Computed values

[SG4] monoclinic InYSe₂ in C2/c: calculated band gap = 0.00 eV
[LDA] trigonal FePbTeO₆ in P312: calculated band gap = 0.00 eV
[HISS] Pt3Ni5Ge3Si5 in Cm, at 3 GPa: calculated band gap = 0.00 eV
[HSE06] rhombohedral Na₄CdAs₂ in R3̄m, (0001) biaxial strain, ε = -1.2%: calculated band gap = 1.03 eV
[HSE06+D3(BJ)] tetragonal W₅Se₂ in I4/mmm: calculated band gap = 0.00 eV
[r2SCAN+rVV10] trigonal NbW₂MoSe₈ in P3m1: calculated band gap = 0.00 eV
[PBEsol] Cs2NaNF6 in Fm-3m: calculated band gap = 2.87 eV
[HISS] triclinic C₁₀H₈N₂S in P1̄, at p = 4.5 GPa: calculated band gap = 4.05 eV
[HSE06] monoclinic Y₃Te₂Se₂ in C2/m: calculated band gap = 0.00 eV
[HSE06] orthorhombic Ba₂PtCu in Amm2: calculated band gap = 0.00 eV
[r2SCAN] monoclinic PbSn₄Se₅ in C2/m, (001) plane strained biaxially by +2.4%, remaining dimensions unchanged: calculated band gap = 0.00 eV
[HSE06] tetragonal Ti₂MnFeIr₂Al₂ in P4̄m2: calculated band gap = 0.00 eV
[r2SCAN+rVV10] trigonal TiVCSi in P3̄m1, -2.4% uniaxial deformation along [0001], cell otherwise fixed: calculated band gap = 0.00 eV
[HSE06+D3] trigonal Bi₂Sb₄SeTe₈ in P3m1: calculated band gap = 0.48 eV
[LDA] tetragonal Hf₄NbN₄ in I4/m: calculated band gap = 0.00 eV
[HSE06] orthorhombic TlSr₂BiO₅ in Immm: calculated band gap = 2.87 eV
[HSE06] trigonal Co₂BiCu₂In in P3m1: calculated band gap = 0.00 eV
[AM05] orthorhombic Na₃PSe₄ in Pmn2₁: calculated band gap = 1.88 eV
[HISS] rhombohedral Sc₄AgNi₂Cd in R3̄m: calculated band gap = 0.00 eV
[HSE12] α-PbO₂, uniaxial strain ε = -2.4% along [100]: calculated band gap = 0.46 eV [measured: unstrained PbO2 (β, P42/mnm): optical gap 1.7 eV]
[PBEsol] monoclinic PdPtIn₃ in P2/m: calculated band gap = 0.00 eV
[HSE06] BaSrCa2Sb2O in I4mm: calculated band gap = 1.26 eV
[HSE06] orthorhombic AgCuHgGeSe₄ in Aem2: calculated band gap = 0.00 eV
[HSEsol] tetragonal In₂PSb in P4̄m2, at p = 3 GPa: calculated band gap = 0.00 eV
[r2SCAN] orthorhombic FeCo₃Ni₄ in Immm, (100) biaxial strain, ε = -0.8%: calculated band gap = 0.00 eV
[PBE0] Ga2AlN3 in P3m1, -1% biaxial strain in the (0001) plane: calculated band gap = 4.58 eV [measured: Ga2AlN3 (alloy, P63mc): band gap 4.09 eV (film, photoluminescence peak)]
[HSEsol] orthorhombic La₄RuZn₃ in Pmm2: calculated band gap = 0.00 eV
[BEEF-vdW] BeHgCuSe3 in Imm2: calculated band gap = 0.00 eV
[SCAN] cubic V₂Pt₆B in Fm3̄m: calculated band gap = 0.00 eV
[HSE12s] tetragonal CaTaN₂ in I4₁/amd: calculated band gap = 0.00 eV
[PBE0] Mg2GeO4 in Fd-3m, on the lattice of Mg2SiO4: calculated band gap = 6.45 eV [measured: Mg2GeO4 (spinel, Fd-3m): optical gap 5.1 eV (film, spectroscopic ellipsometry)]
[LDA] RbCdCl2Br in P4/mmm, +2% uniaxial strain along [001]: calculated band gap = 1.07 eV